Calculated properties

Experimentally, GaS (P63/mmc) has a volume of 21.57 Å³/atom (diffraction). GaS (P-6m2) was studied in CHGNet 0.3.0+D3(BJ) (machine-learned potential), where its average volume per atom equals 20.7 A^3/atom.

Within PBEsol, ordered Mg0.5Zn0.5O (R-3m, No. 166) is found to have an average volume per atom of 9.6 A^3/atom.

CNi3Pb (Pm-3m, No. 221) was studied in LDA, where its average volume per atom equals 11.4 A^3/atom.

Within PET-MAD-S 1.6 (machine-learned potential), Sc4Ga3AlN8 (P-4) is found to have an elastic constant C44 of 85.13 GPa, an isotropic Poisson ratio (VRH) of 0.330, a v_L (polycrystal) of 7.565 km s⁻¹, a transverse elastic wave velocity in the polycrystal of 3.811 km s⁻¹ and an elastic Debye temperature θ_D of 544.9 K.